Simulation summary

MACE-MPA-0 (machine-learned potential) gives Ba₃NbO₅ [Immm] a volume of 18 Å³/atom. GAM gives AgIn₆Sn [P4/mmm] a volume of 26 Å³/atom. Measurements on unstrained Mo (Im-3m) find a volume of 15.59 Å³/atom (diffraction). PBEsol predicts that Mo ((111) plane strained biaxially by -2.25%) has a volume of 15 Å³/atom. PBEsol predicts that ordered Mg₀.₂₅Cd₀.₇₅Te [I4̄2m] has a volume of 34 Å³/atom.